Computed values

1. HfZrSi<sub>2</sub>O<sub>8</sub> [P1, No. 1]: DFT-PBE density 2.672 g/cm³, mean distance to the nearest neighbour 1.708 Å, lattice constant a 5.857 Å, lattice constant b 5.858 Å, lattice constant c 9.494 Å, mean distance from the Hf site to its 4 nearest neighbours 1.941 Å
2. Sr<sub>2</sub>ZrNbO<sub>6</sub> [P4/mmm, No. 123]: DFT (LDA) density 5.710 g/cm³, mean distance to the nearest neighbour 2.171 Å, lattice constant a 5.721 Å, lattice constant c 4.045 Å, mean distance from the Nb site to its 6 nearest neighbours 1.997 Å
3. Ni<sub>2</sub>NCl [P3m1, No. 156]: DFT-PBEsol density 5.423 g/cm³, mean distance to the nearest neighbour 1.907 Å, lattice constant a 3.164 Å, lattice constant c 5.893 Å, mean distance from the Ni site to its first shell of neighbours 1.820 Å
4. KCuH<sub>2</sub>Te<sub>2</sub> [Pm, No. 6]: DFT-PBE density 3.576 g/cm³, mean distance to the nearest neighbour 2.032 Å, lattice constant a 4.821 Å, lattice constant b 4.722 Å, lattice constant c 7.467 Å, β of the conventional cell 100.6 °
5. SnZrSe3 [R3m]: DFT-PBEsol density 5.064 g/cm³, mean distance to the nearest neighbour 2.651 Å, lattice constant a 7.312 Å, lattice constant c 9.493 Å, mean distance from the Se site to its 3 nearest neighbours 2.681 Å
6. NaMnAs [P4/nmm, No. 129]: DFT-PBE (remark: not the ground state) density 4.577 g/cm³, mean distance to the nearest neighbour 2.613 Å, lattice constant a 3.869 Å, lattice constant c 7.408 Å, mean distance from the As site to its 4 nearest neighbours 2.439 Å [measured: density 4.09 g/cm³ (Cu2Sb type, measured density), a = 4.199 Å (powder, 14 K, neutron diffraction)]
7. SrCaIrO4 [I4mm]: DFT-PBE density 6.661 g/cm³, mean distance to the nearest neighbour 2.098 Å, lattice constant a 3.920 Å, lattice constant c 12.46 Å, mean distance from the Ir site to its 6 nearest neighbours 2.002 Å
8. face-centered cubic rhodium: DFT-PBE density 12.17 g/cm³, mean distance to the nearest neighbour 2.708 Å, lattice constant a 3.829 Å, mean distance from the Rh site to its 12 nearest neighbours 2.708 Å [measured: density 12.41 g/cm³ (wrought metal), a = 3.8 Å (cubic close packed, electrolytically deposited)]
9. AgIn [P4mm], started as Cmm2: DFT-PBE density 8.535 g/cm³, mean distance to the nearest neighbour 3.032 Å, lattice constant a 3.137 Å, lattice constant c 13.21 Å, shortest distance from Ag to another atom 2.927 Å
10. vacancy-ordered double perovskite Cs2TeCl6 [Fm-3m], +1% biaxial strain in the (001) plane: DFT-PBEsol density 3.514 g/cm³, mean distance to the nearest neighbour 2.799 Å, shortest distance from Cl to its first shell of neighbours 2.542 Å, longest distance from Cl to its first shell of neighbours 2.547 Å, strain normal to the (001) plane -0.846 % [measured: unstrained Cs2TeCl6 (cubic, Fm-3m): density 3.51 g/cm³]
11. AuCu3-type ScIn3 [Pm-3m]: DFT-PBEsol density 7.336 g/cm³, mean distance to the nearest neighbour 3.147 Å, lattice constant a 4.450 Å, mean distance from the In site to its 12 nearest neighbours 3.147 Å [measured: a = 4.477 Å (Cu3Au type)]
12. CdZnNb<sub>2</sub>Se<sub>7</sub> [C2, No. 5]: DFT-PBEsol density 5.214 g/cm³, mean distance to the nearest neighbour 2.416 Å, lattice constant a 7.786 Å, lattice constant b 11.35 Å, lattice constant c 6.665 Å, β of the conventional cell 97.72 °
13. VMgAs [Fmm2]: DFT-PBEsol density 4.970 g/cm³, mean distance to the nearest neighbour 2.550 Å, lattice constant a 4.434 Å, lattice constant b 13.40 Å, lattice constant c 10.13 Å, mean distance from the Mg site to its first shell of neighbours 2.977 Å
14. scandium niobate [Cmmm, No. 65]: DFT (r2SCAN) density 4.689 g/cm³, mean distance to the nearest neighbour 1.997 Å, lattice constant a 6.665 Å, lattice constant b 6.855 Å, lattice constant c 3.129 Å, mean distance from the Sc site to its 6 nearest neighbours 2.107 Å
15. boron nitride [P6<sub>3</sub>/mmc, No. 194], initial structure: NiAs type: rev-vdW-DF2 density 3.788 g/cm³, mean distance to the nearest neighbour 1.759 Å, lattice constant a 2.498 Å, lattice constant c 4.025 Å, shortest distance from B to another atom 1.759 Å [measured: BN (phase not stated): density 2.25 g/cm³ (ceramic, 0 to 5% porosity)]
16. Hg3S2Se [R3]: DFT (r2SCAN) density 7.547 g/cm³, mean distance to the nearest neighbour 2.585 Å, lattice constant a 7.374 Å, lattice constant c 20.88 Å, mean distance from the Hg site to its 4 nearest neighbours 2.610 Å
17. wurtzite gallium arsenide: DFT-PBEsol (remark: doubtful) density 5.293 g/cm³ [measured: GaAs (zincblende, F-43m): density 5.316 g/cm³ (300 K)]
18. roquesite (copper indium sulfide): DFT-PBEsol density 4.843 g/cm³, mean distance to the nearest neighbour 2.335 Å, lattice constant a 5.485 Å, lattice constant c 11.05 Å, mean distance from the In site to its 4 nearest neighbours 2.487 Å [measured: density 4.75 g/cm³ (chalcopyrite), a = 5.51, c = 11.06 Å (experimental value quoted from Hahn et al.)]
19. AsSb<sub>3</sub>Se<sub>2</sub>Te<sub>4</sub> [R3m, No. 160]: PBE+D3(BJ) density 6.493 g/cm³, mean distance to the nearest neighbour 2.912 Å, lattice constant a 4.135 Å, lattice constant c 57.43 Å, mean distance from the As site to its 6 nearest neighbours 2.846 Å
20. α-titanium: DFT-PBEsol density 4.767 g/cm³, lattice constant c 4.583 Å, mean distance from the Ti site to its 12 nearest neighbours 2.868 Å [measured: density 4.54 g/cm³ (hexagonal), a = 2.95, c = 4.7 Å (hcp (A3))]
21. Co<sub>2</sub>Si<sub>5</sub> [P4/mmm, No. 123]: DFT-PBE density 4.584 g/cm³, mean distance to the nearest neighbour 2.358 Å, lattice constant a 2.693 Å, lattice constant c 25.80 Å, mean distance from the Co site to its first shell of neighbours 2.440 Å
22. Mn<sub>2</sub>PCl [P3m1, No. 156]: rev-vdW-DF2 density 3.656 g/cm³, mean distance to the nearest neighbour 2.319 Å, lattice constant a 3.839 Å, lattice constant c 6.274 Å, mean distance from the Cl site to its 3 nearest neighbours 2.442 Å
23. InGa<sub>2</sub>NAs<sub>2</sub> [P3m1, No. 156]: DFT (LDA) density 5.842 g/cm³, mean distance to the nearest neighbour 2.236 Å, lattice constant a 3.787 Å, lattice constant c 9.569 Å, mean distance from the N site to its 4 nearest neighbours 2.158 Å
24. zirconium titanate [P-3m1, No. 164]: DFT-PBEsol density 2.075 g/cm³, lattice constant a 6.107 Å, lattice constant c 20.13 Å, mean distance from the Zr site to its 4 nearest neighbours 1.937 Å [measured: ZrTiO4 (orthorhombic, Pbcn): density 5.15 g/cm³ (theoretical density from unit cell)]